Simulation summary

hexagonal TiO$_2$ [P6$_3$/mmc] | DFT-PBE | CBM effective mass 1.03 m0; vs expt.: TiO2 (anatase, I41/amd): electron mass 1 m_e (approximate)
Al4SbAs3 [P-43m] | DFT-PBEsol | CBM effective mass 0.15 m0
monoclinic ScAlO$_3$ [C2/c], at 12 GPa | TPSS | CBM effective mass 2.05 m0
GeBi2Sb2Te7 [P3m1] | rev-vdW-DF2 (remark: doubtful: the gap is so narrow that the bands may be inverted) | CBM effective mass 0.11 m0
tetragonal Ca$_6$PBiCl$_6$ [P4/mmm] | DFT-PBEsol | CBM effective mass 0.42 m0
trigonal In$_3$GaSe$_2$S$_2$ [P3m1] | PBE+D3(BJ) | CBM effective mass 0.11 m0
Ba3Ti2PbO9 [Amm2], at 4 GPa | mBJ | CBM effective mass 0.45 m0
orthorhombic Ga$_2$AlPAs$_2$ [Imm2] | DFT-PBE | CBM effective mass 0.07 m0
orthorhombic Ga$_4$AlAs$_5$ [Imm2], -0.75% uniaxial strain along [100] | PBE+D3 | CBM effective mass 0.04 m0
In2GaAlN4 [P3m1] | DFT-PBE | CBM effective mass 0.09 m0
monoclinic In$_2$Al$_2$S$_5$O [C2], +2% uniaxial strain along [100], other dimensions held | DFT-r2SCAN | CBM effective mass 0.17 m0
rhombohedral Sc$_2$Ga$_2$AlN$_5$ [R3m], on the lattice of Sc2In2AlN5 | DFT-PBEsol | CBM effective mass 0.32 m0
cubic TlF [F$\bar{4}$3m] | DFT-PBE | CBM effective mass 0.57 m0
Bi2Te3 [R-3m], -0.75% biaxial strain in the (0001) plane | WC (remark: doubtful: the gap is so narrow that the bands may be inverted) | CBM effective mass 0.08 m0; vs expt.: unstrained Bi2Te3 (tetradymite, R-3m): electron mass 0.58 m_e (density-of-states)
tetragonal SiGe [I$\bar{4}$m2] | DFT-PBE | CBM effective mass 0.28 m0
thortveitite-type In2Ge2O7 [C2/m], +3.6% biaxial strain in the (010) plane, other dimensions held | PBE+D3 | CBM effective mass 0.18 m0
cubic perovskite KPbBr$_3$ | SCAN | CBM effective mass 0.21 m0
rhombohedral Mg$_2$CdZn$_5$Te$_8$ [R3m] | LAK | CBM effective mass 0.13 m0
orthorhombic Ba$_2$SrZrTi$_2$O$_9$ [Cmmm] | PBE+rVV10L | CBM effective mass 0.66 m0
orthorhombic Ge$_2$TeSe [Pmc2$_1$] | DFT (LDA) | CBM effective mass 0.18 m0
rhombohedral HgCd$_2$Zn$_2$S$_5$ [R3m], +3% biaxial strain in the (0001) plane, other dimensions held | DFT-PBE | CBM effective mass 0.09 m0
trigonal LaScO$_3$ [P3m1], at 16 GPa | DFT-r2SCAN | CBM effective mass 1.07 m0
α-Ga2O3 [R-3c], -1.5% biaxial strain in the (0001) plane | optB88-vdW | CBM effective mass 0.24 m0; vs expt.: Ga2O3 (alpha (corundum, rhombohedral), R-3c): electron mass 0.316 m_e (film, along c, infrared ellipsometry)
orthorhombic W$_2$MoO$_9$ [Cmmm], +1.2% biaxial strain in the (001) plane | DFT-PBEsol (remark: doubtful: the gap is so narrow that the bands may be inverted) | CBM effective mass 0.23 m0